Simulation summary

[rev-vdW-DF2] C₃BrN (P2₁/m): formation energy = 0.68 eV/atom
[HSE06@PBE] anosovite-type Ta₃N₅: theoretical minimum direct band gap = 2.651 eV
[r²SCAN-L] FeSi₂ (Fm-3m): V/N = 12.8 Å3/atom; vs experimental value: FeSi2 (P4/mmm): volume 12.88 Å³/atom (diffraction)
[DFT-PBEsol] Nb₃Co₂Cu₂ (I4/mmm), 3 GPa (remark: doubtful: two programs disagree under PBEsol): average DOS within approximately ±0.2 eV of the Fermi level = 0.816 states/eV per atom, largest atomic spin magnetic moment = 0.605 Bohr magnetons
[DFT-PBEsol] Ni₂GeO₄ (Fd-3m), 2.5 GPa: total magnetic moment per atom = 0.57 μ_B/atom
[DFT-r2SCAN] CrWN₂ (Pmm2), (001) biaxial strain, ε = -0.8%: longest W bond length in the first coordination shell = 2.129 angstrom, relative change in the (001) interplanar spacing = 0.492 %
[DFT-r2SCAN] BiVCl₆ (R-3), -2% strain applied along the [0001] axis: largest atomic spin magnetic moment = 1.859 Bohr magnetons, strain energy per atom = 1.449 meV per atom, applied uniaxial stress (σ > 0 for tension) = -0.844 GPa
[PET-OMat-S (machine-learned potential)] Sr₂Cu₂MgO₂Se₂ (I4/mmm): V/N = 17.1 Å3/atom
[HSE06+D3(BJ)] CH₇N₇O₄ (Pc), (001) biaxial strain, ε = -2% (remark: doubtful: the cell isn't fully relaxed): theoretical minimum direct band gap = 4.049 eV, hole conductivity effective mass (directional harmonic mean) = 4.533 m_0, strain energy per atom = 0.283 meV per atom, mean biaxial stress (tension positive) = -0.257 GPa
[PET-OMat-S (machine-learned potential)] Ag₂CuInS₄ (I-42m) (remark: without LO-TO splitting): highest-frequency Γ mode without LO–TO splitting = 290 cm⁻¹
[MACE-MPA-0 (machine-learned potential)] VCu₆In (P4/mmm) (remark: not the ground state; without LO-TO splitting): highest-frequency Γ mode without LO–TO splitting = 211 cm⁻¹
[DFT-PBEsol] Fe₂Co₃Pd₄ (C2/m): V/N = 12.7 Å3/atom
[DFT (LDA)] SeBr₃ (Cm): theoretical band-gap energy = 1.41 eV
[HISS] YAlSi₂ (P-3m1): average DOS within approximately ±0.2 eV of the Fermi level = 0.240 states/eV per atom
[DFT-PBEsol] Li₈TeSe₃O₁₆ (P2): me* = 0.76 m_0
[DFT (LDA)] LiBaYICl₅ (P1), at the lattice parameters of LiBaBiICl₅: theoretical band-gap energy = 3.77 eV